ordered SnS0.5Se0.25Te0.25 (Pm, #6) was studied in rev-vdW-DF2, where its cell volume per atom equals 27.4 Å3/atom.
As measured, PtGe (Pnma) has a formation enthalpy of -91 kJ/mol (by direct synthesis calorimetry). PtGe (P63/mmc) was studied in vdW-DF-cx, where its ΔHf equals -0.35 eV/atom.
Within PET-OMat-S (machine-learned potential), GdIr3 intermetallic (R-3m, #166) is found to have a ΔHf of -0.55 eV/atom.
Within PBEsol, 4H diamond (C) (P63/mmc) (+1.6% uniaxial strain along [0001]) is found to have an energy relative to the unstrained structure of 5.411 meV per atom and a uniaxial normal stress (compression negative) of 19.32 GPa.